Calculated properties

When SrTiO3 (Pm-3m) is measured, the smallest direct gap is 3.85 eV (spectroscopic ellipsometry at room temperature). DFT-LDA predicts that SrTiO₃ (P6₃/mmc, hexagonal) has a calculated direct band gap of 1.737 eV.

HSE predicts that CaY₂SnS₆ (P6̄m2, hexagonal) has a calculated direct band gap of 0.589 eV.

HSE06@PBE gives WMoSe₂Te₂ (P3m1, trigonal) (under biaxial strain of +2% in the (0001) plane, other dimensions fixed) (remark: doubtful: the step to a band edge, which was taken from another method's bands, may not hold here) a calculated direct band gap of 1.522 eV.

HSE06@PBE predicts that LuBiAl₂O₆ (P4/mmm, tetragonal) (at a pressure of 2.5 GPa) has a calculated direct band gap of 4.608 eV.

In experiments on WMoSe4 (alloy, P63/mmc) at ambient pressure, the smallest direct gap is 1.6 eV (80 K, reflectance). rev-vdW-DF2 predicts that WMoSe₄ (P3̄m1, trigonal) (at a pressure of 3 GPa) has a calculated direct band gap of 1.348 eV.

MS2 gives YSc₂InN₄ (Pmm2, orthorhombic) a calculated direct band gap of 1.048 eV.

HSE gives a 2D form of NbOI₂ a calculated direct band gap of 1.975 eV.

HSE06@PBE gives AuAlSe₂ (P6₃/mmc, hexagonal) a calculated direct band gap of 2.058 eV.